* noncentrosymmetric orthorhombic Pca2₁ polymorph of HfO2, (101) film, +2% epitaxial strain: r2SCAN (remark: not checked against measurements) unit-cell parameter a 5.260 Å, lattice parameter b 5.130 Å, lattice parameter c 5.066 Å
* polar orthorhombic (Pca21) Hf0.5Zr0.5O2 with Ho on 6.25% of the cation sites and compensating vacancies on 1.56% of the O sites, stress-free, Hf15Zr15Ho2O63 SQS supercell, one configuration: r2SCAN (remark: not checked against measurements) unit-cell parameter a 5.279 Å, lattice parameter b 5.066 Å, lattice parameter c 5.106 Å
* polar orthorhombic (Pca21) ZrO2 with Ge on 12.5% of the cation sites, with the dopants clustered on neighbouring sites, stress-free, Zr28Ge4O64 cell: r2SCAN (remark: not checked against measurements) unit-cell parameter a 5.332 Å, lattice parameter b 5.013 Å, lattice parameter c 5.061 Å
* Na-substituted wurtzite Zn0.67Mg0.33O, 4.17% on cation sites, with 2.08% of O sites vacant to compensate, stress-free, Zn30Mg16Na2O47 SQS supercell, one configuration: r²SCAN+rVV10 (remark: not checked against measurements) unit-cell parameter a 3.259 Å, lattice parameter c 5.161 Å
* rock salt Ga0.75Sc0.25N with Al on 50% of the cation sites, stress-free, one quasi-random Al24Sc12Ga12N48 cell: r²SCAN+rVV10 unit-cell parameter a 4.211 Å
* TiO2:Zr (rutile, 5 Zr_Ti in 8 f.u.), one special quasirandom structure, stress-free, Imm2 symmetry, parent rutile axes with a ≤ b: PBEsol (remark: not checked against measurements) cell parameter a 4.774 Å, b 4.774 Å, c 3.129 Å, formula-unit volume 35.65 Å³, largest deviation of α, β or γ from 90° 0.6 °
* cubic zinc-blende Al0.67Sc0.33N with 16.7% of the cations substituted by Gd, stress-free, Al24Sc16Gd8N48 SQS supercell, one configuration: LDA (remark: not checked against measurements) unit-cell parameter a 4.640 Å
* CaZn2Al2 [I4/mmm, #139]: r2SCAN a-axis lattice constant 4.104 Å, c 11.272 Å; vs experiment: a = 4.127, c = 11.671 Å
* anatase-phase TiO2 in which cerium replaces 1 of the titanium atoms in 8 formula units, stress-free, space group Cmm2, the ideal anatase cell's axes a ≤ b: LDA (remark: not checked against measurements; functionals give different space groups) cell parameter a 3.740 Å, b 3.814 Å, c 9.988 Å, formula-unit volume 35.62 Å³
* wurtzite AlN alloyed with In at 8.33% of the cation sites, stress-free, Al44In4N48 SQS supercell, one configuration: LDA (remark: not checked against measurements) unit-cell parameter a 3.121 Å, lattice parameter c 5.008 Å
* Pt5Ga3 [Cmmm], axes c < a < b: r2SCAN (remark: the lattice has imaginary phonons at 295 K in one or more functionals) a-axis lattice constant 7.492 Å, b 8.020 Å, c 3.960 Å; vs experiment: a = 7.44, b = 8.031, c = 3.948 Å (diffraction, on the paper's own axes)
* rutile-structured TiO2 with 2 aluminum substituted for titanium and 1 missing oxygen atom per 8 formula units, pseudomorphic (110) film on SnO2, lowest-energy arrangement identified, space group P1, parent rutile axes, a ≤ b: PBEsol (remark: not checked against measurements) cell parameter a 4.486 Å, b 4.590 Å, c 3.212 Å, formula-unit volume 32.99 Å³, largest deviation of α, β or γ from 90° 3.9 °